Computed values

tetragonal indium gallium aluminum antimonide (In2GaAlSb4) in #82, (100) slab by r2SCAN → E_surf 0.64 J m-2
monoclinic indium(III) selenide in #8 by r2SCAN+rVV10 → average volume per atom 27.4 Å³/atom [expt.: In2Se3 (R-3m): volume = 27.85 Å³/atom (diffraction)]
monoclinic calcium germanide (CaGe) in #14 by HSE06 → calculated E_g 0.59 eV
monoclinic Zr2ON2 in #12 by r2SCAN → calculated lowest direct bandgap 2.41 eV
tetragonal magnesium aluminum tin arsenide (Mg8Al11Sn8As27) in #82 by r2SCAN+rVV10 → calculated E_g 0.39 eV
monoclinic lithium indium nitride (Li3In17N18) in #6 by r2SCAN → E_f -0.14 eV atom⁻¹
KNaMgGeO4 in I-4, (100) surface by r2SCAN → r2SCAN molecular adsorption energy of H2 -0.18 eV
monoclinic Ba32Y15AgO48F16 in #8 by r2SCAN → E_f -3.40 eV atom⁻¹
CuB2O4 in P21/c by r2SCAN → E_f -2.00 eV atom⁻¹
orthorhombic selenium dioxide in #19 by r2SCAN+rVV10 → self-trapping energy of the hole polaron 0.42 eV, single-particle level of the hole polaron measured from the VBM 1.60 eV
orthorhombic barium tantalum arsenide (Ba2TaAs3) in #62 by r2SCAN+rVV10 → shear modulus μ 23 GPa, tensile modulus 59 GPa
V4Se3S in P-6m2, neutral V vacancy by r2SCAN → change in net spin moment caused by a single vacancy 1.81 Bohr magnetons